Relaxed structures from a DFT study of interstitial As in BN (P63/mmc)

They can include metastable forms and reference structures, such as a clean host or a free molecule. Learned potentials proposed many of the starting structures, and made any amorphous part.

A periodic cell (AsB48N48, charge +1, net moment 2 μB), relaxed in r2SCAN+rVV10 with forces of up to 0.18 eV/Å left:
97
Lattice="3.7508 -6.4965 6.5286 -7.5016 0 6.5286 -5.001 -8.662 0" pbc="T T T"
B -2.502 -7.215 1.618
B -1.248 -5.05 1.647
B -3.745 -9.38 1.723
N -3.752 -7.938 1.714
N -2.499 -5.769 1.663
B -4.994 -7.213 1.829
N -4.999 -5.773 1.774
B -3.748 -5.055 1.766
N -1.25 -3.605 1.798
B 0.007 -2.887 1.76
N -3.75 -3.61 1.906
N 0.005 -1.443 1.87
N -6.243 -7.93 2.028
B -2.496 -2.92 1.992
B -1.21 -0.706 2.073
N -2.501 -1.441 2.173
N -0.01 -7.217 4.405
B -1.281 -7.946 4.6
B -0.02 -5.751 4.568
N 1.237 -5.047 4.612
N -1.262 -9.382 4.666
B -3.764 -12.268 4.798
N -2.515 -11.547 4.82
B -2.513 -10.104 4.818
N -2.506 -7.217 4.792
B -2.513 -5.773 4.848
N -1.259 -5.052 4.784
N -5.011 -11.551 4.921
N -3.757 -9.381 4.923
B -3.761 -7.938 4.915
B -6.272 -3.608 4.917
B -1.262 -3.608 4.925
B -5.009 -10.105 4.982
N -8.776 -9.387 5.046
N -6.261 -9.383 5.042
B -8.774 -7.94 5.033
B -6.264 -7.935 5.036
N -7.521 -7.217 5.033
N -5.01 -7.216 4.993
B -7.519 -5.773 4.96
B -5.014 -5.772 4.98
N -6.269 -5.05 4.964
N -3.759 -5.053 4.962
B -3.766 -3.609 5.005
N -5.021 -2.888 4.996
N -2.512 -2.886 5.022
B -5.03 -1.444 4.996
B -7.514 -10.104 5.056
As 0.863 -7.562 6.597
B -6.247 -9.387 8.045
N -6.244 -7.939 8.019
B -7.5 -7.216 8.028
B -4.991 -7.213 8.049
B -7.498 -11.548 8.13
N -10.004 -10.101 8.136
N -7.5 -10.106 8.059
N -4.992 -10.107 8.096
B -8.751 -9.381 8.076
N -8.754 -7.935 8.066
N -3.74 -7.939 8.125
N -7.503 -5.769 8.068
N -4.996 -5.768 8.055
B -6.25 -5.046 8.073
B -3.745 -5.049 8.137
N -6.252 -3.602 8.14
N -3.748 -3.607 8.119
B -4.998 -2.883 8.125
N -6.247 -12.27 8.235
B -4.998 -11.546 8.22
B -3.743 -9.384 8.153
N -3.751 -12.271 8.335
B -2.497 -11.55 8.292
N -2.494 -10.105 8.258
B -2.507 -7.216 8.316
N -2.496 -5.774 8.275
B -1.257 -9.389 8.429
B -1.258 -5.039 8.395
B -3.748 -13.696 8.541
N -1.273 -7.943 8.571
B -0.048 -7.194 8.725
N -0.013 -5.746 8.662
B -6.242 -7.964 10.814
N -4.997 -7.216 10.928
N -6.259 -9.405 10.958
B -7.517 -10.115 11.144
B -5.007 -5.767 11.102
B -5.013 -10.117 11.198
B -3.759 -7.942 11.201
N -8.773 -13.716 11.302
B -8.769 -12.269 11.333
N -7.518 -11.545 11.317
N -3.771 -9.383 11.282
B -7.524 -14.434 11.413
B -6.271 -12.271 11.403
N -5.019 -11.547 11.384
N -2.529 -7.218 11.412
N -6.275 -13.712 11.505

A periodic cell (AsB100N100, net moment 1 μB), relaxed in r2SCAN+rVV10 with forces of up to 0.10 eV/Å left:
201
Lattice="12.5026 0 0 6.2513 10.8276 0 0 0 13.0573" pbc="T T T"
N 6.264 0.724 1.636
B 6.26 3.609 1.632
N 6.261 5.054 1.62
B 5.01 5.776 1.64
B 7.511 5.776 1.636
N 10.011 7.22 1.641
N 12.513 7.22 1.643
N 15.015 7.223 1.643
B 11.262 7.942 1.633
B 13.764 7.943 1.638
N 11.261 9.387 1.636
N 13.768 9.389 1.64
B 12.513 10.108 1.629
B 5.009 1.444 1.677
B 7.515 1.446 1.687
N 5.007 2.887 1.659
N 7.515 2.888 1.665
B 3.754 3.607 1.722
B 8.765 3.61 1.735
N 3.758 5.052 1.665
N 8.763 5.052 1.667
B 10.013 5.775 1.687
B 12.513 5.777 1.738
B 15.012 5.776 1.685
N 5.013 7.223 1.675
N 7.511 7.222 1.671
B 6.263 7.945 1.744
B 8.761 7.944 1.689
B 16.266 7.945 1.694
B 10.012 10.108 1.729
B 15.017 10.11 1.737
N 3.76 0.724 1.77
N 8.769 0.727 1.786
N 11.263 5.054 1.788
N 13.763 5.056 1.78
N 8.76 9.388 1.784
N 16.27 9.391 1.791
N 2.507 2.888 1.879
N 10.015 2.894 1.909
N 6.266 9.386 1.914
B 2.519 1.442 1.962
B 10.005 1.452 1.959
B 11.269 3.621 1.983
B 13.763 3.621 1.966
B 7.523 10.109 1.982
B 17.516 10.098 1.962
N 11.267 0.727 2.144
N 1.292 0.714 2.207
B 12.544 1.464 2.218
N 12.52 2.922 2.21
B 6.231 0.719 4.917
N 4.981 1.442 4.945
N 7.481 1.44 4.926
B 4.982 2.885 4.94
B 7.481 2.885 4.925
N 6.231 3.606 4.916
N 8.731 3.606 4.949
B 3.731 5.049 4.941
B 6.231 5.049 4.91
B 8.73 5.049 4.932
N 4.981 5.771 4.916
N 7.481 5.772 4.915
N 9.981 5.771 4.941
N 14.984 5.772 4.944
B 4.982 7.214 4.932
B 7.481 7.213 4.933
B 9.981 7.215 4.923
B 12.482 7.216 4.919
B 14.983 7.216 4.923
N 8.73 7.935 4.942
N 11.231 7.936 4.908
N 13.733 7.936 4.909
N 16.234 7.936 4.929
B 11.232 9.381 4.916
B 13.732 9.38 4.91
N 12.482 10.103 4.904
N 14.983 10.102 4.935
B 1.234 0.718 5.047
B 3.732 0.718 4.978
B 8.731 0.719 4.96
B 11.232 0.718 5.03
N 2.485 1.441 5.04
N 9.982 1.441 5
B 2.483 2.885 5.021
B 9.982 2.886 4.997
B 12.485 2.887 5.047
N 3.733 3.606 4.969
N 11.232 3.607 5.027
N 13.736 3.608 5.042
B 11.233 5.05 4.977
B 13.734 5.05 4.982
N 12.483 5.772 4.956
N 6.232 7.935 4.954
B 6.232 9.378 4.997
B 8.732 9.379 4.972
B 16.234 9.38 4.955
N 7.483 10.1 5.026
N 9.981 10.102 4.953
N 17.484 10.101 5
N 12.484 1.44 5.064
N 11.26 0.723 8.034
N 1.26 0.723 8.081
N 3.761 0.724 8.126
N 6.26 0.723 8.128
N 8.758 0.722 8.059
B 2.51 1.445 8.11
B 5.011 1.445 8.141
B 7.511 1.444 8.1
B 10.01 1.444 8.064
B 12.509 1.443 8.06
N 2.51 2.889 8.124
N 7.511 2.889 8.12
N 10.011 2.89 8.067
N 12.511 2.889 8.082
B 3.76 3.612 8.147
B 6.261 3.611 8.149
B 8.761 3.611 8.1
B 11.26 3.612 8.085
B 13.761 3.611 8.11
N 3.76 5.055 8.15
N 8.762 5.056 8.128
N 11.262 5.056 8.111
N 13.762 5.055 8.131
B 5.01 5.778 8.144
B 7.511 5.777 8.139
B 10.012 5.777 8.129
B 12.511 5.777 8.13
B 15.012 5.777 8.137
N 5.01 7.22 8.114
N 7.511 7.22 8.12
N 10.011 7.221 8.142
N 12.511 7.22 8.144
N 15.012 7.22 8.124
B 6.26 7.943 8.101
B 8.761 7.942 8.123
B 11.262 7.942 8.144
B 13.761 7.941 8.127
B 16.261 7.943 8.098
N 6.261 9.385 8.063
N 8.762 9.385 8.111
N 11.262 9.386 8.144
N 13.761 9.384 8.111
N 16.26 9.384 8.055
B 7.511 10.106 8.083
B 10.012 10.107 8.123
B 12.512 10.107 8.128
B 15.011 10.106 8.07
B 17.511 10.107 8.059
N 5.01 2.89 8.152
N 6.261 5.055 8.15
N 12.494 1.445 10.88
N 9.936 1.451 10.938
N 17.471 10.054 10.928
B 1.26 0.709 11.057
B 11.19 0.691 11.066
B 9.963 2.88 11.101
B 12.491 2.911 11.06
N 11.227 3.609 11.125
B 6.22 9.364 11.091
B 16.233 9.366 11.148
N 7.484 10.094 11.12
B 8.722 0.722 11.158
N 2.491 1.441 11.2
N 13.74 3.612 11.199
N 14.984 10.101 11.242
B 3.735 0.718 11.338
N 7.476 1.44 11.319
B 2.486 2.886 11.262
B 7.481 2.883 11.346
N 8.729 3.607 11.288
B 11.231 5.046 11.303
B 13.736 5.051 11.333
B 4.981 7.211 11.332
N 6.232 7.931 11.274
N 16.232 7.928 11.3
B 8.731 9.379 11.301
B 6.232 0.718 11.394
N 4.981 1.44 11.414
B 4.983 2.883 11.421
N 3.731 3.604 11.394
N 6.232 3.605 11.434
B 3.732 5.048 11.411
B 6.233 5.049 11.431
B 8.733 5.048 11.374
N 4.982 5.769 11.422
N 7.484 5.771 11.422
N 9.984 5.77 11.387
N 12.483 5.767 11.371
N 14.984 5.769 11.406
B 7.482 7.215 11.368
B 9.984 7.214 11.419
B 12.485 7.213 11.425
B 14.984 7.213 11.386
N 8.733 7.938 11.385
N 11.233 7.936 11.442
N 13.734 7.935 11.41
B 11.234 9.381 11.425
B 13.739 9.382 11.369
N 9.98 10.103 11.375
N 12.485 10.102 11.418
As 12.065 1.186 12.953

A periodic cell (AsB48N48, net moment 1 μB), relaxed in r2SCAN+rVV10 with forces of up to 0.13 eV/Å left:
97
Lattice="3.7508 -6.4965 6.5286 -7.5016 0 6.5286 -5.001 -8.662 0" pbc="T T T"
N -3.751 -7.963 1.146
N -0.026 -1.49 1.07
B -4.997 -7.253 1.398
B -1.251 -0.762 1.356
N -6.245 -7.98 1.46
N -2.498 -5.816 1.526
B -1.246 -5.088 1.542
N -1.247 -3.643 1.5
N -4.994 -5.823 1.615
B -3.746 -5.093 1.62
B -2.497 -2.924 1.59
N -2.491 -1.479 1.562
N -3.742 -3.651 1.704
As -3.525 -9.483 3.462
N -8.742 -9.371 4.816
B -8.744 -7.927 4.825
B -6.24 -3.599 4.799
N -4.988 -2.88 4.794
B -4.989 -1.434 4.767
B -7.496 -10.093 4.949
N -7.493 -7.206 4.901
B -7.492 -5.763 4.868
N -6.24 -5.043 4.873
B -3.737 -3.602 4.887
N -2.49 -2.878 4.944
B -4.994 -5.763 4.997
B 0.011 -5.762 5.031
N -3.74 -5.047 4.983
N -1.242 -5.046 5.047
N 1.261 -5.04 4.998
B 0.025 -10.088 5.115
N -6.266 -9.367 5.12
B -6.255 -7.93 5.063
N 0.016 -7.204 5.062
B -2.489 -5.766 5.094
B -1.239 -3.6 5.054
B -3.741 -12.266 5.151
N -4.999 -11.552 5.197
N -2.481 -11.561 5.233
B -5.012 -10.096 5.198
N -5.002 -7.2 5.165
B -2.442 -10.093 5.271
B -3.746 -7.892 5.34
B -1.216 -7.929 5.258
N -2.48 -7.201 5.285
N -1.184 -9.361 5.381
N -3.748 -9.371 5.519
B -11.272 -9.418 7.555
N -10.002 -10.141 7.666
B -7.51 -2.922 7.836
B -8.748 -9.417 7.895
N -8.748 -7.975 7.925
B -9.998 -7.249 7.877
N -6.253 -3.639 7.918
B -5 -2.925 7.873
B -7.505 -11.581 8.142
N -7.511 -10.137 8.101
B -7.502 -7.253 8.088
N -7.498 -5.808 8.092
B -6.25 -5.081 8.081
N -3.757 -3.637 8.073
B -3.741 -13.755 8.162
N -6.255 -12.302 8.237
B -2.492 -11.591 8.248
B -6.258 -9.417 8.214
N -6.254 -7.972 8.205
B 0.01 -7.256 8.21
B -5.002 -7.248 8.247
N -5.002 -5.801 8.184
N 0.007 -5.81 8.216
B -3.75 -5.081 8.18
B -1.246 -5.085 8.242
N -3.744 -12.312 8.251
B -4.999 -11.586 8.27
N -5.007 -10.142 8.302
N -2.496 -10.145 8.323
B -3.751 -9.423 8.314
B -1.243 -9.422 8.282
N -3.751 -7.973 8.304
N -1.244 -7.973 8.293
B -2.498 -7.25 8.29
N -2.499 -5.803 8.254
B -7.495 -14.419 11.31
N -6.243 -13.698 11.321
N -3.74 -9.372 11.3
B -3.746 -7.927 11.295
N -4.996 -7.202 11.341
N -2.491 -7.205 11.272
N -8.744 -13.698 11.381
B -6.245 -12.254 11.393
N -4.99 -11.536 11.379
B -4.99 -10.092 11.378
B -4.994 -5.759 11.409
B -8.743 -12.26 11.547
N -7.49 -11.533 11.513
N -6.233 -9.368 11.488
B -6.239 -7.926 11.47

A periodic cell (AsB100N100, charge +2, net moment 1 μB), relaxed in r2SCAN+rVV10:
201
Lattice="12.5026 0 0 6.2513 10.8276 0 0 0 13.0573" pbc="T T T"
N 3.767 0.726 1.096
B 2.505 1.477 1.152
B 10.036 10.086 1.159
N 1.264 0.726 1.311
B 5.032 1.457 1.311
N 8.765 9.386 1.306
B 7.489 10.093 1.304
N 2.509 2.892 1.361
N 5.009 2.885 1.446
B 3.764 3.618 1.446
N 11.264 9.383 1.374
N 6.257 0.723 1.459
B 12.496 1.454 1.478
N 12.512 2.886 1.545
B 13.757 3.616 1.497
N 10.01 7.221 1.542
B 6.258 7.936 1.545
B 8.761 7.923 1.47
B 11.264 7.933 1.503
N 6.262 9.385 1.476
B 12.52 10.107 1.463
N 8.759 0.723 1.63
N 11.265 0.723 1.575
B 7.511 1.446 1.571
B 10.008 1.446 1.621
N 7.507 2.887 1.602
N 10.01 2.887 1.638
B 6.262 3.61 1.557
B 8.758 3.609 1.629
B 11.256 3.611 1.611
N 3.759 5.05 1.572
N 6.259 5.052 1.607
N 8.759 5.053 1.628
N 11.259 5.052 1.629
N 13.761 5.05 1.596
B 5.01 5.775 1.599
B 7.509 5.771 1.603
B 10.009 5.77 1.608
B 12.509 5.774 1.613
B 15.011 5.776 1.596
N 5.012 7.219 1.611
N 7.513 7.221 1.559
N 12.508 7.22 1.604
N 15.011 7.218 1.634
B 13.761 7.94 1.607
B 16.261 7.94 1.62
N 13.758 9.386 1.593
N 16.264 9.386 1.626
B 15.011 10.107 1.617
B 17.508 10.107 1.556
As 2.871 0.226 3.362
B 8.735 0.718 4.901
N 7.484 1.442 4.945
N 9.985 1.44 4.903
B 7.489 2.889 4.941
B 9.985 2.885 4.897
N 8.736 3.608 4.894
N 11.239 3.604 4.891
B 3.732 5.055 4.929
B 6.232 5.053 4.94
B 8.733 5.051 4.914
B 11.235 5.051 4.883
B 13.735 5.055 4.891
N 4.98 5.77 4.92
N 7.482 5.774 4.938
N 9.984 5.778 4.905
N 12.485 5.773 4.866
N 14.984 5.769 4.879
B 4.974 7.212 4.939
B 12.488 7.215 4.886
B 14.983 7.215 4.871
N 13.731 7.939 4.864
N 16.231 7.935 4.894
B 13.738 9.379 4.9
B 16.227 9.377 4.913
N 14.981 10.103 4.881
B 11.22 0.713 5.003
B 12.48 2.886 4.98
N 3.734 3.6 5.013
N 6.235 3.608 4.968
N 13.738 3.6 4.957
B 7.47 7.207 5.033
B 9.982 7.212 4.994
N 6.225 7.933 5.031
N 11.229 7.944 4.956
N 12.479 10.108 4.99
N 17.477 10.099 5.005
B 6.253 0.724 5.072
N 12.479 1.436 5.091
B 2.483 2.917 5.06
B 4.997 2.901 5.088
N 8.727 7.936 5.112
B 6.2 9.363 5.141
B 11.261 9.366 5.051
N 2.483 1.422 5.207
N 9.967 10.115 5.205
B 1.176 0.704 5.298
N 5.008 1.455 5.252
B 8.692 9.342 5.305
B 3.789 0.752 5.406
N 7.45 10.085 5.359
N 11.258 5.053 8.149
N 12.508 7.218 8.148
N 1.255 0.724 8.22
N 3.757 0.723 8.198
N 6.258 0.723 8.197
N 8.758 0.723 8.161
N 11.257 0.723 8.191
B 2.504 1.448 8.23
B 5.014 1.448 8.217
B 7.511 1.446 8.181
B 10.007 1.446 8.172
B 12.502 1.448 8.211
N 2.506 2.888 8.195
N 5.008 2.889 8.207
N 7.508 2.889 8.175
N 10.008 2.888 8.153
N 12.508 2.889 8.178
B 3.759 3.613 8.203
B 6.261 3.612 8.197
B 8.759 3.61 8.166
B 11.256 3.611 8.163
B 13.756 3.613 8.185
N 3.757 5.053 8.178
N 6.258 5.054 8.187
N 8.758 5.053 8.167
N 13.758 5.053 8.156
B 5.008 5.775 8.191
B 7.508 5.774 8.192
B 10.008 5.773 8.17
B 12.507 5.774 8.154
B 15.009 5.776 8.166
N 5.006 7.218 8.192
N 7.507 7.218 8.209
N 10.008 7.218 8.183
N 15.008 7.218 8.153
B 6.255 7.939 8.221
B 8.757 7.935 8.218
B 11.259 7.937 8.177
B 13.759 7.94 8.153
B 16.258 7.94 8.177
N 6.256 9.384 8.236
N 8.758 9.384 8.222
N 11.258 9.385 8.182
N 13.759 9.385 8.155
N 16.259 9.385 8.173
B 7.503 10.104 8.243
B 10.01 10.103 8.227
B 12.512 10.106 8.186
B 15.009 10.107 8.167
B 17.506 10.107 8.206
B 1.229 0.72 11.328
B 3.736 0.721 11.302
B 6.238 0.72 11.349
N 2.482 1.442 11.317
N 4.985 1.442 11.318
B 2.482 2.89 11.333
B 4.985 2.888 11.341
N 3.733 3.608 11.35
B 8.733 9.379 11.324
B 11.239 9.379 11.333
N 7.482 10.103 11.342
N 9.985 10.102 11.315
B 8.735 0.719 11.405
B 11.232 0.719 11.391
N 7.484 1.442 11.388
N 9.984 1.442 11.416
N 12.484 1.441 11.371
B 7.485 2.886 11.39
B 9.984 2.885 11.412
B 12.484 2.887 11.379
N 6.234 3.608 11.378
N 8.734 3.608 11.413
N 11.235 3.608 11.409
N 13.735 3.608 11.367
B 3.733 5.053 11.382
B 6.233 5.052 11.391
B 8.734 5.051 11.402
B 11.235 5.052 11.402
B 13.735 5.053 11.389
N 4.982 5.773 11.398
N 7.483 5.773 11.398
N 9.984 5.773 11.4
N 12.485 5.773 11.405
N 14.985 5.773 11.401
B 4.981 7.216 11.402
B 7.481 7.215 11.379
B 9.985 7.215 11.369
B 12.486 7.216 11.391
B 14.985 7.216 11.41
N 6.232 7.938 11.39
N 8.733 7.938 11.359
N 11.235 7.938 11.366
N 13.735 7.938 11.408
N 16.235 7.938 11.417
B 6.229 9.38 11.37
B 13.737 9.381 11.392
B 16.234 9.381 11.41
N 12.486 10.104 11.357
N 14.985 10.103 11.415
N 17.485 10.103 11.397

A periodic cell (AsB48N48, charge -3), relaxed in HSE06 with forces of up to 0.21 eV/Å left:
97
Lattice="3.7508 -6.4965 6.5286 -7.5016 0 6.5286 -5.001 -8.662 0" pbc="T T T"
N -3.709 -7.96 1.243
B -3.754 -5.053 1.423
B -1.252 -0.709 1.403
N -2.497 -5.78 1.498
N -3.737 -3.607 1.541
N -2.495 -1.446 1.525
N 0.007 -1.435 1.491
B -4.994 -7.222 1.569
B -1.245 -5.063 1.588
N -1.242 -3.609 1.6
B -2.492 -2.887 1.567
B 0.008 -2.875 1.603
As -4.998 -7.235 3.616
N 1.248 -5.067 4.831
B -3.758 -12.286 4.9
N -2.51 -11.563 4.883
N -0.004 -7.227 4.905
B -0.003 -5.785 4.906
B -4.996 -1.462 4.927
N -5.002 -11.574 5
B -2.529 -10.112 5.015
N -8.754 -9.395 4.993
N -1.263 -9.392 4.95
B -8.744 -7.938 5.02
B -1.272 -7.937 5.024
N -1.241 -5.062 5.004
B -6.262 -3.639 5.032
B -1.253 -3.623 5.013
N -5.006 -2.902 5
N -2.5 -2.902 5.047
B -7.487 -10.113 5.088
B -5.006 -10.128 5.149
B -6.186 -7.909 5.148
B -3.828 -7.91 5.147
B -5.008 -5.871 5.143
B -7.521 -5.779 5.119
B -3.75 -3.641 5.087
N -6.256 -9.423 5.225
N -3.755 -9.426 5.204
N -7.537 -7.213 5.195
N -2.479 -7.217 5.208
B -2.496 -5.783 5.15
N -3.731 -5.053 5.218
N -6.287 -5.047 5.197
N -5.007 -7.226 6.002
B -4.996 -7.218 7.606
N -2.526 -14.454 7.751
N -1.239 -12.237 7.778
B -3.739 -13.728 7.945
N -3.734 -12.276 8.036
B -2.472 -11.545 7.974
B -11.232 -9.372 7.964
B -9.996 -7.237 7.972
B -4.98 -11.547 8.146
N -9.994 -10.107 8.124
N -2.484 -10.107 8.122
B -3.733 -9.367 8.121
B -1.239 -9.385 8.127
N -8.747 -7.945 8.134
N -6.255 -7.949 8.093
N -3.729 -7.946 8.08
B -7.482 -7.233 8.125
B -2.505 -7.23 8.138
B 0.006 -7.22 8.108
N -7.497 -5.775 8.143
N -4.997 -5.756 8.084
N 0.002 -5.776 8.073
B -6.231 -5.054 8.142
N -6.239 -12.271 8.197
B -7.494 -11.547 8.236
N -7.496 -10.108 8.244
N -4.988 -10.107 8.164
B -8.744 -9.383 8.169
B -6.243 -9.367 8.165
N -1.236 -7.943 8.182
N -2.495 -5.774 8.168
B -3.763 -5.058 8.162
B -1.249 -5.056 8.156
N -6.248 -3.598 8.197
N -3.744 -3.604 8.244
B -4.994 -2.884 8.194
N -8.756 -13.727 11.312
N -5.006 -7.232 11.328
B -5.004 -5.789 11.33
B -7.504 -14.449 11.359
N -6.258 -13.722 11.405
B -8.765 -12.283 11.366
B -6.263 -12.279 11.41
N -7.515 -11.556 11.361
B -7.522 -10.11 11.397
B -5.014 -10.113 11.423
N -6.265 -9.39 11.379
N -3.762 -9.394 11.435
B -3.755 -7.955 11.354
B -6.26 -7.947 11.362
N -2.502 -7.234 11.36
N -5.024 -11.55 11.483

A periodic cell (AsB48N48, charge -2, net moment 1 μB), relaxed in HSE06 with forces of up to 0.21 eV/Å left:
97
Lattice="3.7508 -6.4965 6.5286 -7.5016 0 6.5286 -5.001 -8.662 0" pbc="T T T"
N -3.715 -7.956 1.261
B -3.748 -5.048 1.407
B -1.25 -0.714 1.401
B -4.994 -7.205 1.463
N -2.496 -5.778 1.494
N -3.736 -3.606 1.537
N -2.492 -1.445 1.529
N 0.006 -1.438 1.484
B -1.243 -5.059 1.592
N -1.241 -3.608 1.603
B -2.49 -2.887 1.565
B 0.008 -2.878 1.604
As -5.009 -7.312 3.57
N 1.244 -5.066 4.828
B -3.759 -12.284 4.897
N -2.512 -11.56 4.875
N -1.263 -9.391 4.943
N -0.004 -7.227 4.903
B -0.005 -5.786 4.905
B -4.996 -1.454 4.924
N -5.007 -11.572 5.001
B -2.528 -10.11 5.009
N -8.754 -9.392 4.99
B -8.749 -7.938 5.017
B -1.266 -7.94 5.02
N -1.251 -5.064 5.005
B -6.258 -3.628 5.026
B -1.254 -3.624 5.017
N -5.006 -2.902 5.002
N -2.504 -2.903 5.044
B -7.491 -10.112 5.089
B -6.197 -7.91 5.149
B -3.818 -7.905 5.146
B -7.524 -5.787 5.128
B -3.753 -3.627 5.09
B -5.007 -10.127 5.153
N -6.257 -9.418 5.227
N -3.758 -9.418 5.198
N -7.534 -7.214 5.188
N -2.48 -7.218 5.204
B -2.492 -5.792 5.167
N -6.267 -5.056 5.216
N -3.747 -5.059 5.246
B -5.008 -5.792 5.395
N -5.009 -7.208 5.985
B -4.997 -7.219 7.663
N -2.52 -14.449 7.763
N -1.239 -12.233 7.751
B -3.747 -13.721 7.946
N -3.734 -12.274 8.027
B -2.478 -11.54 7.954
B -11.236 -9.379 7.966
B -9.99 -7.23 7.979
B -4.983 -11.547 8.142
N -9.996 -10.105 8.128
N -2.482 -10.106 8.116
B -3.735 -9.371 8.12
B -1.237 -9.383 8.119
N -6.257 -7.95 8.098
N -8.749 -7.944 8.141
N -3.728 -7.948 8.083
B -7.485 -7.23 8.135
B -2.502 -7.23 8.146
B 0.008 -7.22 8.109
N -4.995 -5.754 8.098
N 0.004 -5.776 8.082
N -6.239 -12.27 8.203
B -7.494 -11.547 8.246
N -7.497 -10.107 8.245
N -4.989 -10.108 8.163
B -8.744 -9.384 8.174
B -6.244 -9.371 8.168
N -1.234 -7.942 8.183
N -7.497 -5.774 8.157
N -2.493 -5.775 8.183
B -6.235 -5.053 8.168
B -3.756 -5.055 8.188
B -1.247 -5.054 8.166
N -6.248 -3.599 8.208
B -4.995 -2.883 8.206
N -3.744 -3.603 8.255
N -8.757 -13.725 11.307
B -3.752 -7.953 11.346
N -5.004 -7.232 11.325
B -5.006 -5.788 11.325
B -7.505 -14.446 11.353
N -6.257 -13.721 11.403
B -8.764 -12.28 11.358
B -6.261 -12.278 11.403
N -7.511 -11.554 11.353
B -7.519 -10.109 11.389
B -5.011 -10.114 11.415
N -6.261 -9.391 11.374
N -3.755 -9.398 11.42
B -6.258 -7.946 11.359
N -2.5 -7.232 11.357
N -5.014 -11.552 11.477

A periodic cell (AsB48N48, charge -3), relaxed in DD-RSH-CAM with forces of up to 0.12 eV/Å left:
97
Lattice="3.7508 -6.4965 6.5286 -7.5016 0 6.5286 -5.001 -8.662 0" pbc="T T T"
N -3.707 -7.961 1.246
B -3.752 -5.051 1.415
B -1.253 -0.709 1.401
N -2.495 -5.778 1.492
N -3.736 -3.606 1.531
N -2.496 -1.447 1.52
N 0.006 -1.435 1.489
B -4.993 -7.219 1.562
B -1.242 -5.063 1.574
N -1.241 -3.609 1.589
B -2.49 -2.887 1.556
B 0.009 -2.874 1.591
As -5.008 -7.234 3.612
N 1.249 -5.069 4.85
B -3.756 -12.288 4.914
N -2.51 -11.565 4.896
N -0.003 -7.227 4.918
B -0.002 -5.785 4.921
B -4.995 -1.462 4.942
N -5.002 -11.576 5.006
B -2.529 -10.114 5.024
N -8.754 -9.394 5.003
N -1.264 -9.391 4.959
B -8.746 -7.938 5.031
B -1.271 -7.936 5.033
N -1.24 -5.063 5.011
B -6.263 -3.637 5.042
B -1.251 -3.624 5.021
N -5.005 -2.902 5.01
B -7.487 -10.115 5.096
B -7.522 -5.777 5.125
B -3.749 -3.64 5.096
N -2.499 -2.903 5.051
B -5.006 -10.13 5.154
N -6.256 -9.424 5.224
N -3.755 -9.429 5.204
B -6.189 -7.91 5.157
B -3.825 -7.913 5.153
N -7.539 -7.211 5.195
N -2.478 -7.216 5.209
B -5.009 -5.867 5.153
B -2.495 -5.782 5.156
N -3.73 -5.052 5.22
N -6.289 -5.045 5.198
N -5.007 -7.227 6.004
B -4.996 -7.219 7.602
N -2.528 -14.455 7.757
N -1.239 -12.232 7.779
B -3.741 -13.727 7.941
N -3.735 -12.275 8.031
B -2.474 -11.543 7.964
B -11.233 -9.372 7.959
B -9.995 -7.236 7.964
B -4.981 -11.548 8.132
N -9.994 -10.106 8.114
N -4.988 -10.108 8.149
N -2.482 -10.106 8.107
B -6.244 -9.37 8.148
B -3.733 -9.368 8.105
B -1.238 -9.384 8.11
N -6.258 -7.952 8.084
N -8.747 -7.946 8.121
N -3.727 -7.948 8.07
B -7.483 -7.234 8.11
B -2.505 -7.23 8.123
B 0.005 -7.22 8.095
N -7.495 -5.776 8.13
N -4.997 -5.755 8.076
N 0.001 -5.777 8.069
B -6.231 -5.054 8.127
B -3.763 -5.056 8.149
B -1.25 -5.058 8.144
N -6.24 -12.273 8.184
B -7.494 -11.548 8.22
N -7.497 -10.109 8.225
B -8.743 -9.384 8.153
N -1.236 -7.943 8.166
N -2.496 -5.775 8.156
N -6.247 -3.597 8.183
N -3.744 -3.603 8.227
B -4.994 -2.883 8.18
N -8.755 -13.727 11.331
N -5.005 -7.232 11.35
B -7.504 -14.449 11.381
N -6.259 -13.721 11.419
B -8.764 -12.284 11.384
B -6.265 -12.278 11.422
N -7.515 -11.555 11.374
B -7.524 -10.108 11.409
B -5.014 -10.112 11.434
N -6.266 -9.39 11.393
N -3.763 -9.393 11.447
B -3.754 -7.954 11.373
B -6.259 -7.947 11.379
N -2.501 -7.234 11.379
B -5.002 -5.789 11.354
N -5.026 -11.548 11.489
